Computed values

| Compound | Symmetry | System | experimental value | Theory | Remark | Result |
|---|---|---|---|---|---|---|
| LaYCl6 | P-6 | - | - | vdW-DF-cx | - | ΘD (elastic) 271.1 K |
| InAl2Ga3N6 | P1 | - | - | PET-MAD-S 1.6+D3(BJ) (machine-learned potential) | - | formation energy -0.93 eV/atom |
| stannite-type Cu2CdSnSe4 | - | - | a = 5.834 Å (tetragonal) | PBEsol | - | lattice parameter along the a axis 5.800 Å; lattice parameter c 11.38 Å |
| D022 TiAl3 | I4/mmm | (100) surface, 3.8 Å film | - | PBEsol | - | DOS within ~0.2 eV of EF 1.083 states/eV per atom |
| MoSTe | P-3m1 | N replacing S, under -0.8% of biaxial strain in the (0001) plane (on the ordered crystal's own axes), 1 in 8 | - | PBE+D3(BJ) | doubtful | net magnetic moment of the simulation cell (spin only) 0.108 μB; maximum site-projected spin moment 0.021 μB |
| BeZnSTe | Cm | (010) surface, 3.9 Å film | - | HSE06@PBE | - | valence band maximum below the vacuum level 6.43 eV |
| Ag2AlGaSe2Te2 | C2 | - | - | LDA | doubtful: it includes the strain energy of another functional's geometry | mixing enthalpy with respect to I212121 AgAlSeTe and I212121 AgGaSeTe 0.797 meV atom⁻¹ |
| (010) MgGeAs2 surface | Pna21 | 8.4 Å film | - | SCAN | - | electron affinity χ 4.18 eV |
| FeCoPt2 | Pmmm | (110) surface, 6.6 Å film | - | PET-OMat-S (machine-learned potential) | - | surface energy per unit area 1.75 J m⁻² |
| 3R-MoS2 | R3m | - | MoS2 (2H, P63/mmc): hole mass = 0.8 m_e (in the basal plane, 20 K, ARPES) | non-SCC DFTB+LJ (tight binding) | - | directionally averaged hole effective mass (harmonic mean) 0.688 m0 |
| Ga5P3As2 | R3m | (11-20) surface, 4.0 Å film | GaP0.6As0.4 (alloy, F-43m): smallest direct gap = 2.16 eV (polycrystal, 1e+17 carriers per cm³, 300 K, electroreflectance) | PBE0 | - | calculated lowest direct bandgap 3.332 eV |
| Ge2SnSiO8 | Immm | - | - | PBEsol | - | directionally averaged hole effective mass (harmonic mean) 1.320 m0; mixing enthalpy with respect to Cmmm GeSiO4 and Cmmm GeSnO4 33.20 meV atom⁻¹; highest Γ-point phonon frequency of the simulation cell 820.0 1/cm |
| bcc Mo | - | - | - | r2SCAN+SOC | - | DOS within ~0.2 eV of EF 0.563 states/eV per atom; average electron speed at the Fermi level 8.286 10⁵ m/s |
| NbMo5 | Cmmm | - | - | PBEsol | - | V/N 15.6 A^3/atom |
| ScSbSe2Te | R3m | - | - | HSE06 | - | calculated lowest direct bandgap 0.755 eV |
| (100) t-ZrO2 surface | - | 3.6 Å film | - | HSE06@PBE | - | valence band maximum below the vacuum level 7.28 eV |